r2SCAN meta-GGA gives the point defect $\mathrm{P_{O}}$ in BaAlBO$_{3}$F$_{2}$ in P-62c (1 in 18) a theoretical largest energy gap near the Fermi level of 3.306 eV and a theoretical energy separation between the highest filled and lowest empty states of 1.491 eV. When undoped BaAlBO3F2 (P-62c) is measured, the optical gap is 7.52 eV (UV absorption edge).

DFT (PBEsol) gives the (11-20) facet of potassium magnesium cadmium arsenide KMg$_{2}$Cd$_{2}$As$_{3}$ in R-3m (11.0 Å film) a theoretical bandgap energy of 0.59 eV.

SG4 predicts that a thin (110)-oriented layer of intermetallic TaNbCrRu (about 11 Å thick, with Mn for the outermost Cr) (remark: doubtful) has an electronic DOS in a window of about ±0.2 eV centered on the Fermi energy of 0.816 states/eV per atom.

HSE06 hybrid DFT predicts that the point defect $\mathrm{Ga_{Au}}$ in intermetallic In$_{2}$Au$_{2}$Sn in P-3m1 (1 in 12) (remark: doubtful: it includes the strain energy of another functional's geometry) has a substitution energy of 0.49 eV.

r2SCAN meta-GGA predicts that the strontium lead zirconium fluoride SrPb$_{2}$Zr$_{3}$F$_{18}$ in Immm (remark: doubtful) has a reciprocal of the direction-averaged inverse hole effective mass of 1.142 m0.

r2SCAN meta-GGA gives the (101) facet of intermetallic Ta$_{4}$Mn in I4/m (8.6 Å film) a surface energy γ of 3.16 J m⁻².

HSE06 hybrid DFT gives Sn substituting for W in WPt2 in Immm (1 in 9) an electronic DOS in a window of about ±0.4 eV centered on the Fermi energy of 0.385 states/eV per atom.

r2SCAN meta-GGA predicts that hexagonal close-packed barium metal has an electronic DOS in a window of about ±0.2 eV centered on the Fermi energy of 1.597 states/eV per atom and a mean Fermi velocity ⟨v$_{F}$⟩ of 2.533 10⁵ m/s.

optPBE-vdW gives RhPt8Pd2 in C2/m an electronic DOS in a window of about ±0.4 eV centered on the Fermi energy of 1.576 states/eV per atom.

HISS predicts that the neutral point defect $\mathrm{Sb_{Sc}}$ (next to 4 Sb and 2 Se) in Sc$_{4}$Sb$_{3}$Se in Cmmm (32-atom cell) has an electronic DOS in a window of about ±0.4 eV centered on the Fermi energy of 0.248 states/eV per atom.

DFT (PBEsol) predicts that a Bi substitutional on Au (Bi_Au) in orthorhombic Ca2AuN in Cmcm (doped with 12.5% bismuth) (remark: doubtful: the moment doesn't fit the electron count, so bands are partly filled on this k-mesh) has a net μ$_{spin}$ per cell of 0.664 μ_B and a largest local spin magnetic moment μ$_{spin}$ of 0.061 μ_B.

MACE-MPA-0 (machine-learned potential) gives the nickel palladium boride NiPd$_{7}$B$_{4}$ in Cm an atomic volume of 12.7 A^3/atom.

r2SCAN meta-GGA predicts that NaSeAsS in Cc has a cell length a of 12.99 angstrom, a b-axis lattice constant of 5.788 angstrom and a length of lattice vector c of 5.761 angstrom.

DD-RSH-CAM predicts that the barium silver copper sulfide BaAgCuS$_{2}$ in Cmme has a theoretical bandgap energy of 2.53 eV.

DFT-LDA predicts that a freestanding sheet of magnesium iodide in R-3m (1 layer) has an electron band mass of 0.39 m0.

N12 gives the point defect $\mathrm{Ge_{Al}}$ (next to 2 Al) in intermetallic Y$_{3}$CuAl$_{3}$ in P-1 (1 in 12) a substitution energy of -1.22 eV.

HSE12 predicts that CuAs$_{7}$PS$_{7}$Br in P2$_{1}$/c has a theoretical largest energy gap near the Fermi level of 2.933 eV and a theoretical energy separation between the highest filled and lowest empty states of 2.933 eV.

r2SCAN+SOC predicts that the (110) facet of HfZrCSi in P4/mmm (12.5 Å film) has a work function φ of 4.64 eV.

HISS gives a freestanding sheet of CdClI an electron affinity (EA) of 3.04 eV.

r2SCAN meta-GGA predicts that the point defect $\mathrm{Ag_{Mg}}$ in intermetallic SrMg$_{2}$AuGa in I4mm (1 in 10) has a length of lattice vector c of 11.98 angstrom, a mean dopant-site bond length (CN = 8) of 2.949 angstrom and a relative variation of the volume per atom of -1.050 %.

r2SCAN meta-GGA predicts that Ga$_{2}$Al$_{10}$SiAs$_{5}$Sb$_{6}$ in Cm (far pair) (remark: doubtful: the reference from which the result counts may be unsound) has a defect pairing energy (negative when pairing is favourable) of 0.146 eV.

HSE06 hybrid DFT predicts that Al2Se2Te in I41md has a theoretical bandgap energy of 3.34 eV.

DFT (PBEsol) gives the (100) surface of SrSeO3 in P21/m (16.9 Å film) a surface energy γ of 0.62 J m⁻².

r2SCAN meta-GGA gives the neutral point defect $\mathrm{V_{Sc}}$ in scandium manganese aluminum sulfide ScMnAlS$_{4}$ in Imma (28-atom cell) a mean outward displacement of first-shell atoms from the defect site of -0.020 angstrom and a largest displacement of a host atom of 0.245 angstrom.

mTASK predicts that BeZnSeTe in R3m has a theoretical largest energy gap near the Fermi level of 2.881 eV and a theoretical energy separation between the highest filled and lowest empty states of 2.881 eV.

DD-r2SCANH gives SrAs$_{2}$Se$_{4}$ in P1 a theoretical bandgap energy of 1.75 eV.

r2SCAN meta-GGA predicts that the point defect $\mathrm{S_{O}}$ (site 5 of 7) in BaV$_{2}$P$_{4}$O$_{14}$ in P-1 (1 in 28) has a substitution energy of 3.44 eV.

DFT (PBEsol) gives a (111) film of Cs2MnBr6 (about 12 Å thick (on the ordered crystal's own axes), with Rb for the outermost Cs) a mean NN distance of 2.691 angstrom, a thickness excluding van der Waals radii of 8.899 angstrom and a nearest-neighbour distance from a substitution site to the rest of the slab of 3.481 angstrom.

rMS-RPBEl gives the (11-20) facet of ordered AlP$_{0.4}$Sb$_{0.6}$ in R3m (6.2 Å film) (remark: doubtful: it includes the strain energy of another functional's geometry) a surface energy γ of 0.57 J m⁻².

r2SCAN+rVV10 gives the point defect $\mathrm{O_{N}}$ (site 2 of 2) in CdSiN$_{2}$ in Pna2$_{1}$ (1 in 16) a substitution energy of -1.23 eV.

PET-OMAD-S+D3(BJ) (machine-learned potential) gives ordered In$_{0.25}$Al$_{0.625}$Ga$_{0.125}$Te$_{0.25}$Se$_{0.25}$S$_{0.5}$ in Cm a bulk modulus K of 37 GPa.

BEEF-vdW predicts that the (110) facet of intermetallic Ti$_{3}$Ru in Fm-3m (11.0 Å film) has an electronic DOS in a window of about ±0.2 eV centered on the Fermi energy of 1.499 states/eV per atom, a spin polarization around the Fermi energy of -2.13 % and a largest local spin magnetic moment μ$_{spin}$ of 0.994 μ_B.